At the DFT (PBEsol) level, Mg3 S2 Se1 in P3m1, trigonal shows a calculated energy band gap of 2.61 eV.

At the GW (G₀W₀@PBE) level, ScInN2 in P3m1 shows a calculated energy band gap of 2.15 eV.

According to HSE06@PBE, Ag3 As1 Se3 in R3c, rhombohedral (at 4.5 GPa) has a calculated energy band gap of 0.97 eV.

According to r2SCAN+D3(BJ), B1 magnesium oxide has a calculated energy band gap of 5.88 eV. Experiment gives it a band gap of 7.8 eV.

According to HSE06 hybrid DFT, BaMnAsBi in I-4m2 (on the lattice of BaMnSbBi) (remark: doubtful: the step to a band edge, which was taken from another method's bands, may not hold here) has a calculated energy band gap of 0.59 eV.

According to DFT (PBEsol), Hf1 O2 Pb1 S1 in Pmm2, orthorhombic (at 4 GPa) has a calculated energy band gap of 1.28 eV.

According to DFT (PBEsol), MgZnO2 in P4/mmm (+0.75% biaxial strain in the (001) plane) has a calculated energy band gap of 1.43 eV. Measurements on Mg0.5Zn0.5O (alloy) find a band gap of 4.5 eV (film, metastable solid solution).

At the r2SCAN+D3(BJ) level, Bi2 Cl1 P1 Y2 in P3m1, trigonal shows a calculated energy band gap of 0.00 eV.

According to PBE+D3(BJ), SiO2 (silica) in P6_222, hexagonal has a calculated energy band gap of 5.64 eV. Measurements on SiO2 (quartz, P3121) find a band gap of 9.0 eV (approximate).

At the PBEsol0 level, zincblende gallium antimonide shows a calculated energy band gap of 0.84 eV. When it is measured, the band gap is 0.68 eV (sphalerite, 298 K).

According to GW (G₀W₀@PBE), CaTiO3 (calcium titanate) in Pm-3m, cubic has a calculated energy band gap of 3.35 eV. Experimentally, CaTiO3 (Pnma) has a band gap of 3.4 eV (n-type).

According to r2SCAN meta-GGA, Ag2Au2SSe in Amm2 has a calculated energy band gap of 0.24 eV.

According to optB86b-vdW, LiBiO3 (lithium bismuthate) in R-3c, rhombohedral (at 2.5 GPa) has a calculated energy band gap of 0.83 eV. When LiBiO3 (Pccn) at ambient pressure is measured, the band gap is 1.63 eV.

At the DFT (PBEsol) level, HfTi3Si8 in Amm2 (+4.5% shear strain between [100] and [010]) shows a calculated energy band gap of 0.00 eV.

According to rSCAN, NbWTi2O8 in Pm (-1.5% biaxial strain in the (001) plane) has a calculated energy band gap of 0.00 eV.

At the AM05 level, PdNi2 in Immm (+1.5% uniaxial strain along [001]) shows a calculated energy band gap of 0.00 eV.